Formula, Space group, System, Functional, Remark, Result, experiment
ordered InGa0.5Al0.5O3, R3, pressure: 2 GPa, HSE06@PBE, -, theoretical direct band gap 4.003 eV, -
aluminum, Fm-3m, -, rSCAN, -, volume per atom 16 Å³/atom, volume 16.60 Å³/atom (diffraction)
rhombohedral bismuth, R-3m, -, WC, -, electronic density of states near the Fermi level (within about 0.4 eV) 0.210 states/eV per atom, -
CdBeH2F2, Cmmm, -, r2SCAN+rVV10, -, theoretical direct band gap 3.720 eV, -
TiNiSi4, Amm2, pressure: 5 GPa, r²SCAN, -, volume per atom 13 Å³/atom, -
TaSn2S6, P-3m1, -, LDA, doubtful: it includes the strain energy of another functional's geometry, formation energy per atom -0.7 eV/atom, -
TiSSe, -, sheet, HSEsol, -, theoretical direct band gap 1.633 eV, -
ordered In0.5Al0.5YN2, P3m1, -, GGA-PBEsol, without LO-TO splitting, highest Γ-point phonon frequency 743 cm-1, -
NaCuO, I4/mmm, -4.5% equibiaxial strain in (100), SevenNet-l3i5 (machine-learned potential), -, volume per atom 15 Å³/atom, unstrained NaCuO (I4/mmm): volume 15.27 Å³/atom (diffraction)
Zn3PAs, P-6m2, -, PBE+D3, -, theoretical band gap 0.0 eV, -
Mg2Sn2GeO8, C2/m, -, MACE-MPA-0 (machine-learned potential), -, B0 93 GPa, -
IrCo3Si8, R-3m, at 4 GPa, GFN1-xTB (tight binding), -, volume per atom 14 Å³/atom, -